First-principles data

Calculations on cubic RhCd (Pm-3m, #221) with r2SCAN yield a magnetization M of 0.00 μB/atom.
With r2SCAN, we obtain for MgZr3Ga2 (Pmma) a magnetization M of 0.00 μB/atom.
With r2SCAN+D4, we obtain for orthorhombic Sb<sub>2</sub>Te<sub>3</sub> (Pnma, #62) an average volume per atom of 32.5 Å3/atom. As measured, Sb2Te3 (R-3m) has a volume of 31.24 Å³/atom (diffraction).
With HSE06, we obtain for tetragonal Bi<sub>2</sub>CuO<sub>2</sub>I<sub>3</sub> (P4/nmm, #129) a calculated VBM–CBM gap of 1.00 eV.
With PBE, we obtain for orthorhombic Tl<sub>2</sub>TiO<sub>3</sub> (Cmcm, #63) an average volume per atom of 17.6 Å3/atom.
With HSE06 under pressure (with r2SCAN+rVV10's cells and pressures), we obtain for K5TlP2S (Imm2) a HSE06 hydrostatic gap deformation potential ∂E<sub>g</sub>/∂ln V of -2.29 eV and a change in the lowest direct HSE06 energy gap per unit volumetric strain of -2.74 eV.
With r2SCAN, under hydrostatic pressure, we obtain for tetragonal Ag<sub>2</sub>AcBS<sub>4</sub> (I-42m, #121) a bulk modulus K under hydrostatic loading of 75 GPa.
Calculations on Ba2NBr (P-3m1) with r2SCAN+rVV10 yield a calculated VBM–CBM gap of 1.67 eV.